DFT results

Task: estimate the r2SCAN result for BaSe₂ in C2/c, monoclinic.
Answer: mean atomic volume 33.8 Å³/atom
Experiment gives it a volume of 33.10 Å³/atom (diffraction).

Task: estimate the r2SCAN result for Mg5FeGe3 in C2/m.
Answer: mean atomic volume 20.5 Å³/atom

Task: estimate the r2SCAN+rVV10 result for AgPbCl3 in R3c.
Answer: mean atomic volume 27.1 Å³/atom

Task: estimate the r2SCAN+rVV10 result for cubic Rb₂SnI₆.
Answer: mean atomic volume 42.3 Å³/atom
When Rb2SnI6 (Fm-3m) is measured, the volume is 43.36 Å³/atom (diffraction).

Q: What does HSE06 give for CuAuI₄ in C2/c, monoclinic?
A: The mean atomic volume is 40.9 Å³/atom.

Task: estimate the r2SCAN+U result for Rb3NiO2(O2)2 in C2/c.
Answer: mean atomic volume 20.4 Å³/atom

Task: estimate the r2SCAN result for Pb₂SnF₆ in Cm, monoclinic.
Answer: mean atomic volume 17.2 Å³/atom

Q: What does PBE give for CsEuI3 in Pnma?
A: The mean atomic volume is 50.6 Å³/atom.

Task: estimate the r2SCAN result for Eu₂BS₃Br in Ama2, orthorhombic.
Answer: mean atomic volume 28.0 Å³/atom

Q: What does r2SCAN give for BaSrScOsO₆ in F4̄3m, cubic?
A: The mean atomic volume is 13.2 Å³/atom.

Task: estimate the r2SCAN result for TlCd₂GaTe₄ in I4̄2m, tetragonal.
Answer: mean atomic volume 35.0 Å³/atom

Q: What does r2SCAN+rVV10 give for B₂O₃ in C2, monoclinic?
A: The mean atomic volume is 9.8 Å³/atom.
When B2O3 (P3121) is measured, the volume is 9.05 Å³/atom (diffraction).

Task: estimate the r2SCAN+U result for CsCrBr₂Cl in Cc, monoclinic.
Answer: mean atomic volume 31.1 Å³/atom

Task: estimate the r2SCAN result for ZrZnAl₂ in I4/mmm, tetragonal.
Answer: mean atomic volume 17.0 Å³/atom

Q: What does r2SCAN+rVV10 give for Hf(SO₄)(TeO₃) in P3, trigonal?
A: The mean atomic volume is 15.2 Å³/atom.

Task: estimate the r2SCAN result for LaPdAuInSn in P4/nmm.
Answer: mean atomic volume 23.4 Å³/atom